## Sc₃TaN₄ in #65
r²SCAN+rVV10 results
bulk modulus: 252 GPa

## Sc₈As₄Se₃ in #12
r²SCAN+rVV10 results
bulk modulus: 84 GPa

## Gd₃Y₁₃O₂₄ in #1
r²SCAN results
bulk modulus: 147 GPa

## NaCl-type LaS
PBEsol results
bulk modulus: 90 GPa
lab value: bulk modulus = 89 GPa (powder, synchrotron X-ray diffraction in a diamond anvil cell)

## TiVIr₂ in #63
r²SCAN results
bulk modulus: 253 GPa

## NaCa₄Ti₄NbSi₅O₂₅ in #1
r²SCAN+U results
bulk modulus: 126 GPa

## Y₅Pd₂Te₂ in #64
r²SCAN+rVV10 results
bulk modulus: 68 GPa

## TaRu3 in P63/mmc
r²SCAN results
bulk modulus: 296 GPa

## ZrPtSi in #62
r²SCAN results
bulk modulus: 196 GPa

## Sr₃Ga₃TaSi₂O₁₄ in #150
r²SCAN results
bulk modulus: 106 GPa

## Ba₈Ca₇CdMo₈F₅₆ in #1
r²SCAN+U results
bulk modulus: 51 GPa

## MnB2O4 in P21/c
r²SCAN+U results
bulk modulus: 176 GPa

## ScCu2Si2 in I4/mmm
r²SCAN results
bulk modulus: 132 GPa

## Co2FeO4 in Imma
r²SCAN+U results
bulk modulus: 186 GPa

## Y₁₆MgRu₁₅O₄₈ in #2
r²SCAN results
bulk modulus: 200 GPa

## Zn2Sn2As3P in C2
r²SCAN results
bulk modulus: 65 GPa

## stannite Ag₂ZnSiS₄
r²SCAN results
bulk modulus: 69 GPa

## rutile VO2 in P42/mnm
r²SCAN results
bulk modulus: 242 GPa
lab value: VO2 (monoclinic M1, P21/c): bulk modulus = 194 GPa (single crystal, 300 K, single-crystal XRD equation of state)

## PrLu₈Y₇O₁₆(O₂)₈ in #8
r²SCAN results
bulk modulus: 163 GPa

## Cu₃Pb in #194
r²SCAN results
bulk modulus: 87 GPa

## MgTeO₄ in #14
r²SCAN results
bulk modulus: 148 GPa

## Cr₈Hf₇RuF₄₈ in #2
r²SCAN+U results
bulk modulus: 14 GPa

## TiNb3C4 in R-3m
r²SCAN results
bulk modulus: 299 GPa

## Ni₁₇O₄(AsO₆)₂(AsO₄)₄ in #10
r²SCAN+U results
bulk modulus: 159 GPa